Computed values

Zn3Ta2O8 (space group #15) by r²SCAN0 -> net magnetic moment 0.0 μB/atom
TlBa2FeO5 (space group Ima2) by r²SCAN+U -> net magnetic moment 0.0 μB/atom
SmCu4P2 (space group P42/mnm) by r2SCAN (remark: 4f moments left out) -> net magnetic moment 0.0 μB/atom
molybdenum(IV) selenide (MoSe2) (space group #160) by HSE06+D3 -> net magnetic moment 0.0 μB/atom
Nb6RhPd (space group P4/mmm) by r2SCAN -> net magnetic moment 0.0 μB/atom
iron difluoride (FeF2) (space group #136) by HSEsol -> net magnetic moment 0.0 μB/atom; vs measured: FeF2 (amorphous): saturation moment per atom 1.3 μB (film, approximate; saturated at high field, below 21 K, magnetization)
Ba2Cu3O5 (space group Cmmm) by r²SCAN+U -> net magnetic moment 0.0 μB/atom
Sc2ZnN (space group Cmcm) by r2SCAN -> net magnetic moment 0.0 μB/atom
Cu2MgSiSe2S2 (space group #31) by r2SCAN -> net magnetic moment 0.0 μB/atom
CaAl2S4 (space group Fddd) by r²SCANh -> net magnetic moment 0.0 μB/atom
MgNiO2 (space group #123) by r²SCAN+U -> net magnetic moment 0.0 μB/atom
GdCo4B (space group #191) by r2SCAN -> net magnetic moment 0.4 μB/atom; vs measured: saturation moment per atom 0.5417 μB (polycrystal, magnetization)
Si2S (space group Cmcm) by r²SCAN+D4 -> net magnetic moment 0.0 μB/atom
SrLaZnRuO6 (space group #216) by r2SCAN -> net magnetic moment 0.0 μB/atom
LiHfSe2 (space group P-3m1) by r²SCAN+rVV10 -> net magnetic moment 0.0 μB/atom
Li4ScPd3 (space group P4mm) by r2SCAN -> net magnetic moment 0.0 μB/atom